Computed values

Within r²SCAN, GaCuSi (space group F-43m) is found to have an atomic volume of 15.8 A^3/atom. NbTaK2O6 (space group P4/mmm) (external pressure of 15 GPa) was studied in MACE-MPA-0 (machine-learned potential), where its atomic volume equals 12.3 A^3/atom. Within MACE-MPA-0 (machine-learned potential), Pb2SrBaO6 (space group Pmma) (ordering with Pmma symmetry, 33% of pairs unlike) is found to have an atomic volume of 15.9 A^3/atom. Measurements on Ge (Fd-3m) at ambient pressure find a volume of 22.64 Å³/atom (298 K, diffraction). 4H-germanium (external pressure of 1.5 GPa) was studied in PBE, where its atomic volume equals 23.4 A^3/atom. InCuGdO4 (space group I4mm) (external pressure of 6 GPa) was studied in MACE-MPA-0 (machine-learned potential), where its atomic volume equals 12.0 A^3/atom. Within PBE, Zr2CSi (space group Pmmn) is found to have an atomic volume of 16.3 A^3/atom. Within MACE-MPA-0 (machine-learned potential), W3Mo (space group Fm-3m) is found to have an atomic volume of 15.9 A^3/atom. CuNi (space group C2/m) (uniaxial strain ε = +2.4% along [010]) was studied in LDA, where its atomic volume equals 10.5 A^3/atom.